First-principles data

ilmenite-type CaO3Sn, (0001) biaxial strain, ε = -1% by DFT-HSE06 => calculated E_gap 5.0 eV; vs lab value: unstrained CaO3Sn (R-3): band gap 4.4 eV (powder, optical absorption)
AlAs3Ga2 [I-4m2, No. 119], (001) biaxial strain, ε = +1% by DD-RSH-CAM => calculated E_gap 1.5 eV
B3P2Sb [P3m1, No. 156], +1% biaxial strain in (0001), no Poisson relaxation by DFT (LDA) => calculated E_gap 0.4 eV
MoSTe [R3m, No. 160] by PBEsol+DMFT => calculated E_gap 0.6 eV
CdMgO6Sn2 [R3, No. 146] by B3PW91 => calculated E_gap 3.4 eV
Al2MnTe4 [I-42m, No. 121], [001]–[110] shear strain: +2.25% by evGW0@r2SCAN => calculated E_gap 2.6 eV
BaSi2SnZn [I-4m2, No. 119], in the unit cell of BaZnAlSi2 by DFT-HSE06 => calculated E_gap 0.0 eV
SnHf3CGe3 [P3m1], on the lattice of SnPb3CGe3 by DFT-HSE06 => calculated E_gap 0.0 eV
SSeSr2 [P4/mmm, No. 123] by DFT-HSE06 => calculated E_gap 3.3 eV
Pd2B [Pnnm], -3.6% biaxial strain in the (100) plane, other dimensions held by DFT-r2SCAN => calculated E_gap 0.0 eV
Al2AsGa4P5 [Cm, No. 8] by DFT-HSE06 => calculated E_gap 2.2 eV
SSe3V8 [I4mm, No. 107] by HSE06+D3(BJ) => calculated E_gap 0.0 eV
Li2GeMoN4 [I-4], +2% biaxial strain in the (001) plane by DFT-r2SCAN => calculated E_gap 1.9 eV
Y2ZnAl [Amm2] by r2SCAN-L => calculated E_gap 0.0 eV
CsF6GaZn [P312, No. 149] by DFT-HSE06 => calculated E_gap 7.4 eV
CdPb4S5 [I4, No. 79] by DFT-r2SCAN => calculated E_gap 1.3 eV